{"formula": "TiSc", "sg": "Pbcm", "xc": "DFT-r2SCAN", "shear modulus [GPa]": 42, "Young's modulus of elasticity [GPa]": 104}
{"formula": "Hf2Ge", "sg": "P63/mmc", "xc": "r2SCAN+rVV10", "mass per unit volume [g/cm3]": 12.77, "energy relative to competing phases [meV/atom]": 261, "cohesive energy [eV per atom]": 6.29, "density of states at the Fermi energy [per eV per atom]": 0.30}
{"formula": "In₂TeSe₂", "sg": "I4₁md", "xc": "phonons at Γ and the response to a field (r2SCAN+rVV10)", "εs (AMSET input)": 8.8, "effective polar optical phonon energy [meV]": 18}
{"formula": "Ti5O2", "sg": "C2/c", "xc": "r2SCAN+rVV10", "net spin moment [μB per atom]": 0.00}
{"formula": "TiCuTlS₃", "sg": "Cmc2₁", "xc": "DFT-HSE06", "calculated electronic band gap [eV]": 1.27}
{"formula": "Sn₄Ni₃", "sg": "C2/m", "xc": "DFT-r2SCAN", "transport spin polarization (negative if minority spins dominate) [%]": 0.00, "ħω_p (minimum over directions) [eV]": 3.48, "ωp (maximum over directions) [eV]": 5.74, "ρλ product [10⁻¹⁶ Ω m²]": 14.3, "ρλ along the best axis [10⁻¹⁶ Ω m²]": 10.4, "resistivity × electron MFP, worst axis [10⁻¹⁶ Ω m²]": 24.6}
{"formula": "MnK₃O₃", "sg": "P2₁/c", "xc": "r2SCAN, with HSE06's ε∞", "highest zone-centre vibrational frequency including the LO shift [cm⁻¹]": 665, "width of the negative-permittivity region between 770 and 1250 cm⁻¹ [cm⁻¹]": 0}
{"formula": "BaTl₂O₂", "sg": "R3̄m", "xc": "DFT-HSE06", "calculated electronic band gap [eV]": 2.39}
{"formula": "Pr12MgNi6", "sg": "Im-3", "case": "(411) surface, no spin", "xc": "DFT-r2SCAN", "work function φ [eV]": 2.76}
{"formula": "GaY₃O₆", "sg": "Cmc2₁", "observed": "band gap = 5.49 eV (powder, UV-visible absorption)", "xc": "G0W0 with the Bethe-Salpeter equation (from r2SCAN)", "remark": "estimated for the indirect exciton, with the direct one at 5.84 eV", "calculated G0W0+BSE optical gap [eV]": 5.69}
{"formula": "NbTiC₂", "sg": "R3̄m", "xc": "DFT-r2SCAN", "line resistivity at 8 nm linewidth and 300 K (square cross-section, r2SCAN with any spin-orbit coupling correction) [μΩ-cm]": 32.7, "Drude relaxation time at 300 K (r2SCAN, with any spin-orbit correction) [fs]": 7.4, "ρph(77 K) from Ziman's formula (r2SCAN, with any SOC correction) [μΩ-cm]": 1.41, "ħω_p (r2SCAN, incl. any SOC correction) [eV]": 5.92, "d ln ρe-ph/dT at T = 300 K (r2SCAN, SOC-corrected where applicable) [% per K]": 0.465, "electrical resistivity anisotropy ratio (max/min)": 1.06}
{"formula": "Co₃W", "sg": "P6̄m2", "xc": "DFT-r2SCAN", "intermediate-to-maximum principal plasma frequency ratio": 1, "solar absorptance of a flat surface [%]": 31, "visible light transmittance of a film 200 nm thick [%]": 0.00, "LSPR quality factor −ε′/ε″ (λ = 555 nm)": 0.43, "reflectivity at 555 nm [%]": 68, "ΔR between polarizations at 555 nm [points]": 7}